Computed values

crystal	space group	system	expt.	theory	remark	result
BeZnSnPbSb4	I-4	-	-	r2SCAN+SOC	-	density of states within about 0.2 eV of the Fermi level 0.083 states/eV per atom
C40 tungsten silicide	-	(10-10) plane strained biaxially by +2%	-	DFT-HSE06	-	theoretical smallest direct gap 0.988 eV
HgGa4Sb4Te	R3m	[11-20] axis strained uniaxially by -2%	-	DFT-PBEsol	-	theoretical band gap 0.00 eV
V4GeSn3	P-43m	-	-	DFT-PBEsol	not the ground state	density of states within about 0.2 eV of the Fermi level 2.032 states/eV per atom; spin polarisation near the Fermi level 72.00 %; largest spin moment on one atom 1.044 μB
Sc2AsTe	R-3m	-	-	OFR2	-	density of states within about 0.2 eV of the Fermi level 0.461 states/eV per atom; mean Fermi velocity 4.711 10⁵ m/s
SrK2SiS3Se	P1	-	-	r2SCAN0+SOC	-	volume 26.6 Å³ per atom
Ga2SbSe	R-3m	-	-	DFT-PBEsol	-	density of states within about 0.2 eV of the Fermi level 0.365 states/eV per atom; mean Fermi velocity 9.979 10⁵ m/s
Cu3AsS4	P-43m	(001) plane strained biaxially by +1.6%	unstrained Cu3AsS4 (Pmn21): volume 18.46 Å³/atom (diffraction)	DFT-r2SCAN	-	volume 18.4 Å³ per atom
Al3NO3	R-3m	-	-	DFT-PBEsol	-	lowest optical phonon at the zone centre (negative if imaginary) 224.2 cm⁻¹; mean lattice thermal conductivity at 300 K 40.21 W/(m K); lattice thermal conductivity across the c axis at 300 K 38.04 W/(m K); lattice thermal conductivity along the c axis at 300 K 44.55 W/(m K); mean lattice thermal conductivity at 300 K with a single isotope of each element 40.25 W/(m K)
Mg2ScWS3O3	P1	-	-	r2SCAN+D3(BJ)-ATM	-	density of states within about 0.4 eV of the Fermi level 0.239 states/eV per atom; energy of mixing from Mg2ScWO6 and Mg2ScWS6 in the R3 structure 86.42 meV/atom
BaSrCu	I4mm	-	-	PET-MAD-S 1.6 (machine-learned potential)	-	volume 37.6 Å³ per atom
BaSrPH	P63mc	-	-	DFT-PBEsol	-	theoretical band gap 1.69 eV